{"formula": "Be1 Br1 Cl3 Cu2", "sg": "Cm, monoclinic", "case": "under biaxial strain of -2.4% in the (010) plane, other dimensions fixed", "xc": "DFT-HSE06", "calculated minimum direct band gap [eV]": 3.940, "elastic strain energy [meV/atom]": 5.596, "mean in-plane stress σ∥ (positive = tensile) [GPa]": -1.753}
{"formula": "Mg2 Se1 Te1", "sg": "R3m, rhombohedral", "xc": "DFT-HSE06", "calculated minimum direct band gap [eV]": 2.598}
{"formula": "Ag2 Ca1 Cl6 Ge1", "sg": "R3, rhombohedral", "xc": "DD-RSH-CAM", "calculated minimum direct band gap [eV]": 5.907}
{"formula": "Ge1 Rb1", "sg": "P-62m, hexagonal", "xc": "evGW0@PBEsol", "calculated minimum direct band gap [eV]": 2.344}
{"formula": "Al2 As1 In2 P1 Sb2", "sg": "C2, monoclinic", "case": "with the lattice vectors of Ga2Al2PSb2As", "xc": "DFT-HSE06", "calculated minimum direct band gap [eV]": 1.921}
{"formula": "O3 Sb2", "sg": "P2_1/c, monoclinic", "case": "(010) biaxial strain, ε = -1.2%", "expt.": "O3 Sb2 (Pccn): optical gap 3.32 eV (taking the transition as direct, at an unstated temperature, by diffuse reflectance, on a powder)", "xc": "GW (G0W0 from HSE06)", "calculated minimum direct band gap [eV]": 3.970}
{"formula": "Ge2 N2 O1", "sg": "Cmc2_1, orthorhombic", "case": "(001) biaxial strain, ε = -0.8%", "xc": "DFT-HSE06", "calculated minimum direct band gap [eV]": 4.719}
{"formula": "Al2 As5 In3", "sg": "I-4m2, tetragonal", "case": "with the lattice vectors of In3Al2P5", "xc": "DFT-HSE06", "calculated minimum direct band gap [eV]": 1.666}
{"formula": "Pb3 Se1 Te2", "sg": "Immm, orthorhombic", "xc": "rVV10", "calculated minimum direct band gap [eV]": 0.455}
{"formula": "Rb2GeSeTe", "sg": "P21/m", "xc": "optB88-vdW", "calculated minimum direct band gap [eV]": 1.223}
{"formula": "Mg2Pb2SnS5", "sg": "R3m", "xc": "DFT-HSE06", "calculated minimum direct band gap [eV]": 1.169}
{"formula": "Al1 In1 O3", "sg": "R-3, rhombohedral", "xc": "DFT-PBEsol", "calculated minimum direct band gap [eV]": 2.821}
{"formula": "Na2CdZn3AlGaS8", "sg": "P1", "xc": "DFT-HSE06", "calculated minimum direct band gap [eV]": 3.411}
{"formula": "Al1 Ga2 In1 P4", "sg": "P-42m, tetragonal", "case": "(001) biaxial strain, ε = +0.5%", "xc": "DFT-HSE06", "calculated minimum direct band gap [eV]": 2.173}
{"formula": "F1 Na1 O4 S1 Zn1", "sg": "C2/c, monoclinic", "xc": "GW (G0W0 from r2SCAN)", "calculated minimum direct band gap [eV]": 7.926}
{"formula": "BaBi2O4", "sg": "C2/m", "case": "+2.4% biaxial strain in the (100) plane, other dimensions held", "xc": "TASK", "calculated minimum direct band gap [eV]": 3.977}